| compound | symmetry | case | functional | remark | result | lab value |
|---|---|---|---|---|---|---|
| θ-Al2O3 | C2/m | at 5 GPa | PBEsol | - | electron effective mass m* 0.38 m_e | - |
| Ga4Hg11P4Cl16 | C2/m | ε_[001] = -1%, uniaxial | LDA | - | V/N 27.4 A^3/atom | unstrained Ga4Hg11P4Cl16 (C2/m): volume 29.07 Å³/atom (293 K, diffraction) |
| Ag3Li | Cmmm | - | LDA | - | V/N 15.5 A^3/atom | - |
| bismuthinite (bismuth sulphide) | - | - | PBE | - | V/N 26.6 A^3/atom | volume 25.11 Å³/atom (diffraction) |
| MoTiS2Se2 | P3m1 | - | GFN1-xTB (tight binding) | doubtful: it relaxed to a cell whose proportions differ from the given one's by over 8% | V/N 18.7 A^3/atom | - |
| TaVWN3 | Amm2 | +1.2% uniaxial strain along [001] | PBEsol | - | calculated band-gap energy 0.00 eV | - |
| TiSnPb2O6 | P4/mmm | - | PBE | - | V/N 13.4 A^3/atom | - |
| CdSbS2Br | C2/m | - | r2SCAN | - | lowest ω_opt(Γ) (< 0 if imaginary) 29.25 cm^-1; one-third of the trace of the high-frequency dielectric tensor 7.255; static refractive index n(0) averaged over directions 2.693 | - |